Calculated properties

| Formula | Symmetry | Case | Method | Remark | Result | experiment |
|---|---|---|---|---|---|---|
| Hf₂Pt₂Sr | I4/mmm | - | MS2 | doubtful: it includes the strain energy of another functional's geometry | formation enthalpy -0.75 eV/atom | - |
| Fe₆GeZn | P4/mmm | -1.6% biaxial strain in the (001) plane | PBEsol+DMFT | - | largest long-lived d-shell local moment in the paramagnetic state 1.804 μB; largest unscreened (instantaneous) d-shell local moment 2.326 μB | - |
| Sb2Se2Te | R3m | +1.2% uniaxial strain along [1-100] | LDA | - | cell volume per atom 27.3 A^3/atom | unstrained Sb2Se2Te (R3m): volume = 28.79 Å³/atom (diffraction) |
| BrF₂IO₂Pb₄ | Cmm2 | - | PBEsol | - | cell volume per atom 22.4 A^3/atom | - |